DFT results

Formula & Space group & Case & Theory & Remark & Result & experimental value \\
\hline
C9F5N & P-1 & - & r²SCAN & doubtful: it includes the strain energy of another functional's geometry & formation enthalpy -0.34 eV per atom & - \\
RuCoNi$_{2}$Si$_{8}$ & R$\bar{3}$m & at 12 GPa & r²SCAN & - & mean density of states in a window of roughly ±0.4 eV centred on E$_{F}$ 0.224 states/eV per atom & - \\
stannite Cu2ZnSiTe4 & I-42m & -1.5% biaxial strain in the (110) plane & PET-OMat-S (machine-learned potential) & - & mean atomic volume 26.8 A^3/atom & - \\
WRe$_{2}$S$_{4}$Se$_{2}$ & P$\bar{6}$m2 & - & rev-vdW-DF2 & - & formation enthalpy -0.43 eV per atom & - \\
Cs2SiH6 & Fm-3m & -2% uniaxial strain along [001] & M08-SO & - & computed E$_{g}$^dir 5.484 eV & - \\
orthorhombic molybdenum hemicarbide & - & +0.5% biaxial strain in the (100) plane & r²SCAN & - & a-axis lattice constant 4.697 angstrom; unit-cell parameter b 6.089 angstrom; unit-cell edge length c 5.236 angstrom; density ρ 9.044 g/cm³; average nearest-neighbor distance 2.096 angstrom; minimum first-shell distance around C 2.096 angstrom & Mo2C (Pbcn): a = 4.731 Å (powder XRD, on the paper's own axes); unstrained Mo2C (orthorhombic, Pbcn): density = 9.18 g/cm³ (298 K) \\
Sn4Se5 & I4/m & +1.5% shear strain between [100] and [001] & HSE06 & - & mean density of states in a window of roughly ±0.2 eV centred on E$_{F}$ 0.390 states/eV per atom & - \\
PbCd$_{2}$SnSe$_{4}$ & Fmmm & - & r²SCAN-L & doubtful: it includes the strain energy of another functional's geometry & relative energy vs. Pmmm ordering -25.12 meV/atom & - \\
ScTiPd6 & P4/mmm & -1% biaxial strain in the (001) plane & OFR2 & - & mean atomic volume 14.8 A^3/atom & - \\
CsRhS$_{2}$ & R$\bar{3}$m & - & GW (G0W0 from r²SCAN) & - & computed E$_{g}$^dir 2.027 eV & - \\
C$_{2}$H$_{9}$N$_{5}$S$_{7}$ & P$\bar{1}$ & - & LDA & - & computed bandgap energy 0.51 eV & - \\
Li$_{2}$CaAg$_{2}$Sb$_{2}$ & R$\bar{3}$m & on the lattice of Li2CaAg2As2 & PBEsol & - & computed bandgap energy 0.00 eV & - \\
V$_{2}$MoAl & P4$_{2}$/mmc & - & LDA & - & mean density of states in a window of roughly ±0.2 eV centred on E$_{F}$ 1.266 states/eV per atom & - \\
Rb$_{4}$MoS$_{4}$ & P$\bar{4}$3m & - & r²SCAN & - & mean atomic volume 33.1 A^3/atom & - \\
In3Ga2N3Sb2 & Imm2 & - & TASK & - & mean density of states in a window of roughly ±0.2 eV centred on E$_{F}$ 0.164 states/eV per atom & - \\
Pb$_{3}$MoO$_{6}$ & C2/m & - & HSE06 & - & computed E$_{g}$^dir 1.977 eV; median photon energy of the optical transitions 5.937 eV & - \\